DFT results

According to GGA-PBEsol, Ti3Ni4Ge2Si2 (Immm) (-1% biaxial strain in the (001) plane) has a density of states within about 0.4 eV of the Fermi level of 0.560 states/eV per atom, an energy relative to the unstrained cell of 3.697 meV/atom and a mean in-plane stress, positive in tension of -3.896 GPa.
According to r²SCAN, α-NiMoO4 (C2/m) has a largest spin moment on one atom of 1.659 μB. Experiment gives NiMoO4 (C2/m) an ordered moment of 1.62 μB (for Ni, 1.5 K, neutron powder diffraction).
At the GGA-PBEsol level, LiF2H (R-3m) (under biaxial strain of +4.5% in the (11-20) plane, other dimensions fixed) (remark: doubtful) shows a static permittivity of 12.9.
According to GGA-PBEsol, TiPtAl2 (P4/mmm) has an elastic constant C13 of 134.9 GPa, an elastic constant C33 of 179.4 GPa, an elastic constant C44 of 112.0 GPa, a Poisson's ratio (Hill average) of 0.317, a longitudinal speed of sound in a polycrystal of 5.344 km/s and a transverse speed of sound in a polycrystal of 2.768 km/s.